Calculated properties

Within r2SCAN+rVV10, Ca3Ag2Zn2P4 (P-3m1) is found to have a formation energy of -0.82 eV per atom. NaCuHfSe3 (Pnma) was studied in r2SCAN+rVV10, where its cell volume per atom equals 21.7 A^3/atom. When it is measured, the volume is 22.00 Å³/atom (diffraction). Within r2SCAN meta-GGA, CdPdCl4 (P-42c) is found to have a magnetic moment per atom of 0.00 μB per atom. Within r2SCAN meta-GGA, monoclinic Ni6B5 (C2) is found to have a Ni d-band mismatch vs. Cu (occupied states) of 0.50 eV. Within r2SCAN+U, zinc-blende CoO is found to have a ρ of 5.25 g/cm3 and an energy relative to competing phases of -86 meV/atom. In experiments on CoO (cubic, Fm-3m), the density is 6.43 g/cm³. Within HSE06 hybrid DFT, orthorhombic C2H2N3Cl (Cmc21) is found to have a calculated smallest direct gap of 5.57 eV. Within r2SCAN meta-GGA, Sc2SnC MAX phase is found to have a magnetic moment per atom of 0.00 μB per atom. tetragonal KMnCl2F (P4/mmm) was studied in r2SCAN+U, where its formation energy equals -2.28 eV per atom. Within r2SCAN meta-GGA, cubic V4C3N (Pm-3m) is found to have a cell volume per atom of 8.9 A^3/atom. Within DFT (PBE), LaSbSe (P4/nmm) is found to have a magnetic moment per atom of 0.00 μB per atom. Within HSE06 hybrid DFT, monoclinic Bi2Ge3Te6 (Cm) is found to have a calculated band gap of 0.66 eV. In experiments on Bi2Ge3Te6 (R-3m), the band gap is 0.24 eV (0 K, intrinsic conductivity against temperature). Within HSE06 hybrid DFT, triclinic BaBeSi2Te6 (P1) is found to have a calculated band gap of 1.90 eV.